Calculated properties

With optB86b-vdW, we obtain for WMoN2 [Pmm2] a D(E) averaged from about 0.2 eV below to about 0.2 eV above EF of 0.530 states/eV per atom. Calculations on nickel germanate [Fd-3m] (under biaxial strain of +1.5% in the (001) plane) with DFT (PBEsol) (remark: doubtful) yield a conduction-band effective mass of 0.77 m_e. With MACE-MPA-0 (machine-learned potential), we obtain for Hf3SiO8 [C2/m] (+2% biaxial strain in the (010) plane) a ΔE vs. the undeformed cell of 9.129 meV/atom and an average in-plane normal stress (+ tensile, − compressive) of 6.216 GPa. Calculations on Heusler SnFe2V with revPBE (remark: not the ground state) yield a total magnetic moment per atom of 0.24 μB per atom. Calculations on ordered Ge0.5Si0.5O2 [I41/amd] with HSE06 hybrid DFT yield a computed minimum direct band gap of 4.088 eV. With SevenNet-0 (machine-learned potential), we obtain for Cs3Rb5O4 [R3m] (remark: doubtful: it relaxed to a cell whose proportions differ from the given one's by over 8%) an energy difference ΔE with respect to the Cm arrangement having 58% dissimilar-atom pairs of -0.683 meV/atom. With HSE06@PBE, we obtain for ordered InGa0.5Al0.5S3 [R3] a computed minimum direct band gap of 1.794 eV. With WC, we obtain for Al5Ni2CoPt2 [C2/m] (uniaxial [010] strain of -1.6%) a D(E) averaged from about 0.2 eV below to about 0.2 eV above EF of 0.435 states/eV per atom. With HSE06@PBE, we obtain for Hf2Si2SO7 [Cm] (applied [100]–[010] shear of +3.6%) a computed energy gap of 4.93 eV. In experiments on BaCO3 (witherite, Pnma), the formation enthalpy is -1219 kJ/mol (298 K). With PBE+D3, we obtain for BaCO3 [R3m] (remark: doubtful: it includes the strain energy of another functional's geometry) a ΔEf of -2.31 eV atom⁻¹. With DFT (PBEsol), we obtain for PtRhCu2 [P3m1] a ρ_calc of 13.40 g cm⁻³, a mean nearest-neighbor separation of 2.594 Å, an a-axis length of 2.661 Å, a unit-cell parameter c of 17.19 Å and a mean distance d_avg of the 12 nearest atoms from the Cu site of 2.619 Å. Calculations on lanthanum disilicide [P6/mmm] (at the lattice parameters of LaGa2) with DFT (PBE) yield a min. optical phonon freq. at Γ (imag. as negative) of 83.85 1/cm. Calculations on Ga2Al2Ni7 [P-6m2] with DFT-LDA yield a D(E) averaged from about 0.4 eV below to about 0.4 eV above EF of 0.644 states/eV per atom. Measurements on ZrO2 (P21/c) find a band gap of 5.5 eV. Calculations on monoclinic ZrO2 [P21/c] with DFT (PBEsol) yield a computed energy gap of 3.59 eV. With r2SCAN meta-GGA, we obtain for FeMgSrF6 [P-31c] a total magnetic moment per atom of 0.45 μB per atom. With DFT (PBE), we obtain for SnTl2Se3 [P-1] a directionally averaged hole effective mass (harmonic mean) of 0.332 m_e. Calculations on ordered In0.5GaAl0.5O3 [R3] (uniaxial [1-100] strain of +0.5%) with DFT (PBEsol) (remark: doubtful) yield a directionally averaged hole effective mass (harmonic mean) of 1.623 m_e. With PBE+D3(BJ), we obtain for ordered GaSe0.75S0.25 [P3m1] (applied [11-20]–[0001] shear of +1.8%) a directionally averaged hole effective mass (harmonic mean) of 0.255 m_e, a ΔE vs. the undeformed cell of 0.258 meV/atom and a shearing stress of 0.195 GPa. Calculations on L1₀-ordered AgAu (under biaxial strain of -0.5% in the (100) plane) with SevenNet-l3i5 (machine-learned potential) yield a cell volume per atom of 18.0 Å3/atom. With r2SCAN meta-GGA, we obtain for PtSn4-type Sn4Ir (under biaxial strain of +1.5% in the (001) plane) (remark: doubtful) a ΔE vs. the undeformed cell of 5.065 meV/atom. Calculations on SiC [P3m1] (-0.75% biaxial strain in the (0001) plane) with GFN1-xTB (tight binding) yield a ΔE vs. the undeformed cell of 1.977 meV/atom and an average in-plane normal stress (+ tensile, − compressive) of -3.785 GPa. With HSE06@PBE, we obtain for KNa2S3 [Amm2] a computed energy gap of 2.18 eV. With PBE+D3(BJ), we obtain for SnVS4 [P3m1] (under biaxial strain of -1.5% in the (0001) plane) a cell volume per atom of 19.4 Å3/atom. Calculations on GaIn2As3 [Imm2] with DFT (PBEsol) yield a ΔEf of -0.23 eV atom⁻¹.